Within GAM, Sr3SnSe (space group Pm-3m) is found to have a bulk modulus of 24 GPa.

Mn₃Si₄ (space group I4/mmm) (spins alternating (100) planes) was studied in MS-B86bl (remark: doubtful: it includes the strain energy of another functional's geometry), where its energy relative to the ferromagnetic start equals 6.52 meV per Mn atom.

Sc4SnSe3 (space group Cmmm) was studied in PET-OMat-S (machine-learned potential), where its bulk modulus equals 72 GPa.

Within HSE06, V6CoPd (space group Pm-3) is found to have a computed band gap of 0.0 eV.

Within LDA, ZrTiTe4 (space group P2/m) (remark: doubtful) is found to have a density of states within about 0.2 eV of the Fermi level of 0.353 states/eV per atom.

Within r2SCAN, IrCoGa2 (space group P4/mmm) is found to have a volume of 13 Å³ per atom.

Ge₂Si₃C₇ (space group Amm2) was studied in r2SCAN (remark: doubtful: it includes the strain energy of another functional's geometry), where its formation energy equals 1.0 eV per atom.

FeSi (space group Pm-3m) (+1.5% biaxial strain in the (111) plane, other dimensions held) was studied in PBEsol (remark: doubtful: the k-mesh, or the interpolation on it, may be too coarse), where its density of states within about 0.2 eV of the Fermi level equals 0.358 states/eV per atom and its mean Fermi velocity equals 1.659 10⁵ m/s.

Within HISS, Ca₃CoO (space group Pm3̄m) (spins 120° spiral) is found to have a largest spin moment on one atom of 2.077 μB.

Hf₂VS₆ (space group R3̄) (at 2 GPa) was studied in LDA, where its net magnetic moment equals 0.1 μB per atom.

Within OFR2, ClF₅ (space group Cmc2₁) is found to have a mean electron effective mass of 5.64 electron masses.

TaAs₂ (space group C2/m) (+1.5% uniaxial strain along [010]) was studied in r2SCAN, where its volume equals 18 Å³ per atom.

MgZrPd₂ (space group I4mm) was studied in MACE-MPA-0 (machine-learned potential), where its shear modulus (Hill average) equals 25.94 GPa, its Young's modulus (Hill average) equals 71.06 GPa, its highest zone-centre vibration of the computed cell equals 247.4 cm⁻¹, its energy relative to the P4/mmm order equals 10.10 meV/atom, its Poisson's ratio (Hill average) equals 0.370 and its longitudinal speed of sound in a polycrystal equals 4.046 km/s.

Within rVV10, VS₃ (space group P1̄) (+3% shear strain between [100] and [010]) is found to have a mean distance to the nearest neighbour of 2.224 Å, a shortest distance from V to its first shell of neighbours of 2.425 Å and a longest distance from V to its first shell of neighbours of 2.630 Å.

r-BN was studied in optB88-vdW, where its computed band gap equals 4.2 eV. In the lab, BN (R3m) shows an optical gap of 5.95 eV (3-layer polytype, 8 K, micro-photoluminescence).

La₂P₄O₈BrCl (space group I4/mmm) was studied in MACE-MPA-0 (machine-learned potential), where its volume equals 14 Å³ per atom.

Li2RuBr6 (space group R-3) was studied in PBEsol+SOC, where its net magnetic moment equals 0.2 μB per atom.

Ga₂In₂As₃Sb (space group P3m1) was studied in HSE06, where its elastic Debye temperature equals 272.0 K.

InGaAl₄Se₆ (space group Cm) (+2.25% shear strain between [010] and [001]) was studied in rev-vdW-DF2, where its mean electron effective mass equals 0.26 electron masses.

BaCu₂O₂ (space group I4₁/amd) (+1% uniaxial strain along [100]) was studied in LDA, where its computed band gap equals 1.3 eV.

Within LDA, BiVCl₆ (space group R3̄) (-1% uniaxial strain along [0001]) is found to have a density of states within about 0.2 eV of the Fermi level of 0.729 states/eV per atom, a spin polarisation near the Fermi level of 100 %, a largest spin moment on one atom of 1.745 μB, an energy relative to the unstrained cell of 0.298 meV/atom and a uniaxial stress, positive in tension of -0.458 GPa.

Pd₅AuBi₄ (space group Immm) (+2.25% shear strain between [010] and [001]) was studied in AM05, where its density of states within about 0.2 eV of the Fermi level equals 0.459 states/eV per atom.

Within SevenNet-0 (machine-learned potential), BeCu₂ZrS₄ (space group I4̄2m) (remark: without LO-TO splitting) is found to have a highest zone-center phonon frequency of 512 cm⁻¹.

InBiSb2S3Te3 (space group Pm) was studied in rev-vdW-DF2, where its median energy of the optical transitions equals 1.877 eV.

Within PBEsol, HfZr₃Si₈ (space group Cm) (Cm order) is found to have a volume of 16 Å³ per atom.

MoNbS₄ (space group Pmmn) was studied in r2SCAN+D3(BJ), where its density equals 4.700 g/cm³, its mean distance to the nearest neighbour equals 2.418 Å, its lattice constant a equals 3.261 Å, its lattice constant b equals 12.16 Å, its lattice constant c equals 5.652 Å and its mean distance from the Nb site to its 6 nearest neighbours equals 2.452 Å.

Within vdW-DF2, Li₂Ni₃As (space group R3̄m) is found to have a density of states within about 0.2 eV of the Fermi level of 0.566 states/eV per atom.

Ba₂Cu₂AsSbF₂ (space group P4mm) (-2.4% biaxial strain in the (001) plane) was studied in PET-MAD-S 1.6 (machine-learned potential), where its energy relative to the unstrained cell equals 4.205 meV/atom and its mean in-plane stress, positive in tension equals -1.358 GPa.

Within rVV10, VMo₃S₇Se (space group P3m1) (on the lattice of VSn3S7Se) is found to have a mean distance to the nearest neighbour of 2.526 Å and a mean distance from the Mo site to its 6 nearest neighbours of 2.550 Å.

Within PET-OMAD-S (machine-learned potential), HfSHCl (space group R3m) (remark: doubtful: it includes the strain energy of another functional's geometry) is found to have a formation energy of -1.4 eV per atom.

Re₃Pb (space group P4mm) (on the lattice of Mn3Pb) was studied in mBEEF, where its density of states within about 0.4 eV of the Fermi level equals 0.770 states/eV per atom.

Within r2SCAN, CrAu₆In (space group P4/mmm) (no spin) is found to have a lattice constant a of 4.309 Å, a lattice constant c of 7.521 Å, a density of 16.04 g/cm³ and a mean distance to the nearest neighbour of 2.825 Å.